Simulation summary

Formula, Space group, Functional, Mean atomic volume [A^3/atom], experiment
rhombohedral BaInI3, "R3c, rhombohedral", r²SCAN+rVV10, 49.4, -
monoclinic zinc aluminum selenide, "Pm, monoclinic", DFT-r2SCAN, 24.3, ZnAl2Se4 (I-4): volume 23.58 Å³/atom (diffraction)
Pb2GeS4, P21/c, r²SCAN+rVV10, 25.0, volume 25.22 Å³/atom (diffraction)
triclinic CuMgMn4Ge2O12, "P1, triclinic", DFT-r2SCAN, 9.9, -
trigonal NdSn4Sb4, "P-3m1, trigonal", r²SCAN+rVV10, 30.3, -
rhombohedral Gd3MoO6, "R-3, rhombohedral", DFT-PBE, 14.8, -
monoclinic CaCdB2O5, "P21/c, monoclinic", r²SCANh, 11.8, -
orthorhombic lithium amide, "Fddd, orthorhombic", DFT-HSE06, 8.1, LiNH2 (I-4): volume 8.13 Å³/atom (diffraction)
tetragonal RbKMn2P2, "P4mm, tetragonal", DFT-r2SCAN, 23.9, -
NaLiSc2O4, Imma, DFT-r2SCAN, 10.9, -
tetragonal CsKTa2O6, "P4/mmm, tetragonal", r²SCAN+rVV10, 13.2, -
tetragonal NaLiS, "P4/nmm, tetragonal", DFT-r2SCAN, 17.4, -
monoclinic ScGeBO5, "C2/c, monoclinic", DFT-r2SCAN, 9.1, -
orthorhombic C2H6O2S, "Cmcm, orthorhombic", r²SCAN+D4, 9.1, "volume 9.22 Å³/atom (4 K, diffraction)"
CsPtO2, C2/m, DFT-r2SCAN, 24.8, -
triclinic S2O7I3Cl3, "P1, triclinic", PBE+D3, 23.8, -
rhombohedral KFe2(PO4)2, "R-3, rhombohedral", DFT-r2SCAN, 13.1, -
rhombohedral Zn3Al2Se6, "R3, rhombohedral", DFT-r2SCAN, 23.9, -
Ta2NiTe2, C2/m, r²SCAN+rVV10, 23.4, -
orthorhombic Sr7V2H2O9, "Immm, orthorhombic", DFT-r2SCAN, 14.3, -
monoclinic KBS2O8, "C2, monoclinic", DFT-HSE06, 14.5, -
rhombohedral La2MgNiO6, "R-3, rhombohedral", PBE+U, 11.8, -
tetragonal Sc2Co2Sn, "P4/mbm, tetragonal", DFT-r2SCAN, 17.2, -
monoclinic ZnIn2At4, "P21, monoclinic", r²SCAN+rVV10, 40.2, -
hexagonal Nb2WB6, "P6/mmm, hexagonal", DFT-r2SCAN, 9.1, -
rhombohedral Li2ZrI6, "R-3, rhombohedral", HSE06+D3, 31.6, -
hexagonal LaAuSb, "P63/mmc, hexagonal", DFT-r2SCAN, 27.1, "volume 26.13 Å³/atom (295 K, diffraction)"
trigonal ZnBe2N2, "P-3m1, trigonal", DFT-r2SCAN, 8.3, -
tetragonal Rb3AlF6, "I4/m, tetragonal", DFT-r2SCAN, 17.3, -
tetragonal La2IrSi2, "P4/mbm, tetragonal", DFT-PBE, 21.2, -
K2NiPdF6, Pmn21, r²SCAN+U, 14.1, -
orthorhombic CsTbCdSe3, "Cmcm, orthorhombic", DFT-r2SCAN, 32.2, "volume 31.23 Å³/atom (153 K, diffraction)"